With r²SCAN+D3(BJ), we obtain for a nanosheet of OS₂Sb₂ [C2/m] (thickness of 2 layers) an ionization potential of 5.46 eV.

Calculations on Al₃LaO₉Y₂ [P3̄m1] with WC (remark: doubtful: it includes the strain energy of another functional's geometry) yield an energy of mixing from LaAlO3 and YAlO3 in the Pm-3m structure of 3.774 meV/atom.

With PBE, we obtain for an In-for-Ga substitution (In_Ga) in AlGa [Aem2] (1 of 16 replaced) a substitution energy of 0.35 eV.

With MACE-MPA-0 (machine-learned potential), we obtain for a neutral Sc-on-In antisite defect (Sc_In) (site 1 of 2) in AlIn₂O₆Sc [R3] (40-atom host supercell, chemical potentials taken from the elemental phases) a formation energy of -4.88 eV.

Calculations on A-type La₂O₃ with PBEsol yield a lattice constant a of 3.905 Å and a lattice constant c of 6.036 Å. Experimentally, it has a = 3.937, c = 6.132 Å (P-3m1 lanthanum oxide, powder XRD).

With MACE-MPA-0 (machine-learned potential), we obtain for a Ru-for-Co substitution (Ru_Co) in Co₂HfSi₂ [I4/mmm] (1 of 10 replaced) a substitution energy of 0.25 eV.

Calculations on IrSSb [Pmn2₁] with PBE0@PBE yield a calculated band gap of 1.79 eV.

With rVV10, we obtain for Ge₂SSe [P2₁/m] a mean distance from Se to its 3 nearest neighbours of 2.617 Å.

Calculations on Zr2SnGeO8 [I-42m] with MACE-MPA-0 (machine-learned potential) yield a volume of 11.3 Å³ per atom.

With SCAN, we obtain for a neutral H interstitial defect (Hᵢ) in Cu (27-atom host supercell, chemical potentials taken from the elemental phases) (remark: doubtful: it includes the strain energy of another functional's geometry) a formation energy of 0.40 eV.

Calculations on the BaCuP (112̄0) surface [P6₃/mmc] (4.1 Å slab) with PBE (remark: doubtful: it includes the strain energy of another functional's geometry) yield a surface energy of 0.71 J/m².

Calculations on Co₄RuSi₁₀ [C2/m] with LDA yield a density of states within about 0.4 eV of the Fermi level of 0.425 states/eV per atom.

Calculations on a nanosheet of GeS₉Si₂Zn₃ with rSCAN (remark: doubtful) yield a work function of 6.93 eV.

With r2SCAN, we obtain for the (11-20) surface of NbVC [P3m1] (4.5 Å film) a density of states within about 0.2 eV of the Fermi level of 0.811 states/eV per atom.

Calculations on CdMg₃S₃Se₃Zn₂ [P31m] with PBE (remark: doubtful: it includes the strain energy of another functional's geometry) yield an energy of mixing from MgZnSSe and MgCdSSe in the P3m1 structure of -4.865 meV/atom.

Calculations on Hg₃Mg₃S₅Se [Cm] with PBE yield a mean distance from S to its 4 nearest neighbours of 2.539 Å and a mean distance from Se to its 4 nearest neighbours of 2.622 Å.

Calculations on AgAl₂Cu [R3m] with PBE yield a density of states within about 0.2 eV of the Fermi level of 0.296 states/eV per atom and a mean Fermi velocity of 8.106 10⁵ m/s.

Calculations on the GeNi₂Si (0 1 0) surface [Pmc2₁] (16.9 Å slab) with PBE (remark: doubtful: it includes the strain energy of another functional's geometry) yield a surface energy of 2.05 J/m².

Calculations on Al2NP [P3m1] with HSEsol yield a calculated band gap of 0.18 eV.

Calculations on C substituting for P in Ga3PAs2 [P3m1] (1 in 4) with PBE (remark: doubtful) yield a substitution energy of 2.85 eV.

Calculations on the Ni₂Sc₂Sn (1 0 0) surface [P4/mbm] (7.0 Å slab) with PBEsol yield a density of states within about 0.2 eV of the Fermi level of 0.715 states/eV per atom.

With PBE, we obtain for a neutral Ge-on-Ti antisite defect (Ge_Ti) (site 1 of 2) in GeO₈Ti₂V [Cmm2] (24 atoms/cell) a mean outward shift of the defect site's first shell of neighbours of -0.036 Å and a largest shift of a host atom of 0.052 Å.

Calculations on the IrSbTe (1 0 0) surface [Pca2₁] (16.0 Å slab) with PBE yield a calculated smallest direct gap of 0.429 eV.

With PBE, we obtain for the tetragonal MoNiO₆Sr₂ (1 0 0) surface (5.6 Å slab) (remark: not the ground state) a mean distance to the nearest neighbour of 1.956 Å, a distance between the film's outermost nuclei of 5.200 Å and a shortest distance between two atoms of 1.778 Å.

With r²SCAN+SOC, we obtain for Cl substituting for N in rock-salt ThN [Fm-3m] (1 in 16) (remark: doubtful: it includes the strain energy of another functional's geometry) a substitution energy of 1.53 eV.

Calculations on a nanosheet of MoSe₄W [Pmmn] (thickness of 5 layers) with PBE+D3(BJ) yield a mean distance to the nearest neighbour of 2.530 Å, a height between the outermost atoms of 28.93 Å and a mean spacing of the layers of 6.393 Å.

Calculations on BiBr₆Sb [C2] with PET-MAD-S 1.6+D3(BJ) (machine-learned potential) yield a bulk modulus of 13 GPa.

With HSE06, we obtain for the CdMnS₂ (112̄0) surface [R3m] (8.2 Å slab) (remark: not the ground state) a largest spin moment on one atom of 4.481 μB.

Calculations on a film, in (100) orientation, of Co₄Fe₂Ni (roughly 10 angstroms thick, using the ordered phase's crystallographic axes) with PBE yield a work function of 4.47 eV.

With r²SCAN+D3(BJ), we obtain for a B-for-C substitution (B_C) in C₂Cs₂Pd [P3̄m1] (1 of 12 replaced) a calculated gap between filled and empty levels of 0.000 eV.

Calculations on the Al₂BIn₂P₅ (0 1 0) surface [Cm] (3.8 Å slab) with PET-OMat-S (machine-learned potential) yield a surface energy of 0.50 J/m².

With PBE, we obtain for the SnTe₃Zn (112̄0) surface [R3m] (8.4 Å slab) an ionization potential of 4.49 eV.